SrZrO3 [R-3c]
functional: DFT (r2SCAN)
volume per atom: 13.9 Å³ per atom
measured: SrZrO3 (Pnma): volume 13.79 Å³/atom (diffraction)

TlVO2F2 [Amm2]
functional: DFT (r2SCAN)
high-frequency dielectric constant: 3.91
lowest optical phonon frequency at Γ: 34 1/cm
highest Γ-point phonon frequency including LO–TO splitting: 957 1/cm